Computed values

Q: What does DFT-HSE06 give for BaReO3N (space group P4_1, #76)?
A: The V/N is 17 Å³/atom.

Task: estimate the r²SCAN+rVV10 result for BeZr6Br12 (space group R-3, #148).
Answer: V/N 27 Å³/atom

Task: estimate the DFT-r2SCAN result for Sm2Zn7Sb7 (space group R3m).
Answer: V/N 27 Å³/atom

Task: estimate the DFT-r2SCAN result for Ba3Sc4O9 (space group R-3m).
Answer: V/N 14 Å³/atom

Task: estimate the DFT-r2SCAN result for NaSiH3 (sodium silanide) (space group Pnma, #62).
Answer: V/N 12 Å³/atom

Task: estimate the DFT-r2SCAN result for Ca2H(BH4)3 (space group Pm, #6).
Answer: V/N 9 Å³/atom

Q: What does DFT-r2SCAN give for U2Ir3Si5 (space group Ibam)?
A: The V/N is 17 Å³/atom.

Q: What does DFT-HSE06 give for R-niobium pentoxide (space group C2/m, #12)?
A: The V/N is 14 Å³/atom.
Experiment gives it a volume of 14.64 Å³/atom (diffraction).

Q: What does DFT-r2SCAN give for Pd5PbTe2 (space group I4/mmm)?
A: The V/N is 21 Å³/atom.

Task: estimate the DFT-r2SCAN result for Sm7Ag33In8 (space group R3m, #160).
Answer: V/N 20 Å³/atom

Task: estimate the DFT-r2SCAN result for Au2Sc3F15 (space group P-1, #2).
Answer: V/N 18 Å³/atom

Task: estimate the DFT-r2SCAN result for Co3RhS8 (space group R-3).
Answer: V/N 15 Å³/atom

Q: What does DFT-r2SCAN give for Ti2CoCu3In2 (space group Pn-3m)?
A: The V/N is 15 Å³/atom.

Task: estimate the DFT-r2SCAN result for CsPd2P2 (space group Cmcm, #63).
Answer: V/N 25 Å³/atom

Q: What does DFT-r2SCAN give for Li2Pt3Cu (space group P63/mmc)?
A: The V/N is 14 Å³/atom.

Q: What does DFT-r2SCAN give for K4CoH6 (space group Im-3m, #229)?
A: The V/N is 21 Å³/atom.

Task: estimate the r²SCAN+U result for RbMn6As7O24 (space group P2_1/m, #11).
Answer: V/N 13 Å³/atom
In the lab, it shows a volume of 13.27 Å³/atom (293 K, diffraction).

Q: What does r²SCAN+rVV10 give for CsZnP (space group P63/mmc)?
A: The V/N is 28 Å³/atom.

Q: What does r²SCAN+rVV10 give for NaFeSb (space group P4/nmm)?
A: The V/N is 22 Å³/atom.

Q: What does DFT-r2SCAN give for PtIn4 (space group P4/mmm)?
A: The V/N is 25 Å³/atom.

Q: What does DFT-r2SCAN give for MgMoTeO6 (magnesium telluromolybdate) (space group P2_12_12, #18)?
A: The V/N is 13 Å³/atom.
Experiment gives it a volume of 13.12 Å³/atom (296 K, diffraction).

Task: estimate the DFT-r2SCAN result for KSr2ScSe4 (space group P2/c, #13).
Answer: V/N 28 Å³/atom

Q: What does r²SCAN+D4 give for C6H4O2S2 (space group P-1, #2)?
A: The V/N is 12 Å³/atom.

Q: What does DFT-r2SCAN give for TiTa4N5 (space group R-3m, #166)?
A: The V/N is 10 Å³/atom.

Task: estimate the r²SCAN+rVV10 result for FeMoCl6 (space group Cc, #9).
Answer: V/N 23 Å³/atom

Q: What does DFT-PBE give for LaO2 (space group Fm-3m, #225)?
A: The V/N is 16 Å³/atom.

Q: What does vdW-DF-cx give for TbLuCl6 (space group P-6, #174)?
A: The V/N is 23 Å³/atom.

Task: estimate the r²SCAN+rVV10 result for BaS (space group Cmcm).
Answer: V/N 30 Å³/atom
Measurements on BaS (Fm-3m) find a volume of 32.58 Å³/atom (diffraction).

Q: What does r²SCAN+rVV10 give for HgSnPo (space group P4/nmm, #129)?
A: The V/N is 31 Å³/atom.

Q: What does DFT-PBE give for RbGaH2 (space group Pnma, #62)?
A: The V/N is 21 Å³/atom.
Measurements on it find a volume of 19.94 Å³/atom (298 K, diffraction).

Q: What does r²SCAN+U+rVV10 give for CsW2Mo2Cl13 (space group C2, #5)?
A: The V/N is 26 Å³/atom.

Q: What does DFT-r2SCAN give for LiBaAsP6 (space group P2_1/m, #11)?
A: The V/N is 25 Å³/atom.